First-principles data

ZnCdSSe (P3m1), gallium-on-cadmium substitution (site 1 of 3), 1 in 9
functional: LDA
calculated largest energy gap near the Fermi level: 0.923 eV
calculated E_gap (HOMO-LUMO): 0.000 eV
expt.: Cd0.5Zn0.5S0.5Se0.5 (wurtzite, P63mc): band gap 2.45 eV (film, 300 K, optical transmission)